DFT results

- Be (space group P63/mmc): r²SCAN volume 7.9 Å³/atom [experiment: volume 8.11 Å³/atom (diffraction)]
- Zr3SiC (space group Pm-3m): LDA volume 17.2 Å³/atom
- AgCo2Hf (space group P4/mmm): r²SCAN volume 14.1 Å³/atom
- In2Mg2Se3Te2 (space group P-3m1): rev-vdW-DF2 volume 28.6 Å³/atom
- ordered MgSe0.25Te0.75 (space group R3m), under biaxial strain of -1.6% in the (0001) plane: PBEsol volume 30.9 Å³/atom
- CaRbCsCl4 (space group I4mm): PBEsol volume 33.5 Å³/atom
- ThCs2Br6 (space group P-3m1): PBEsol volume 37.7 Å³/atom
- Mo3Ta2N5 (space group P-6m2): r²SCAN volume 10.4 Å³/atom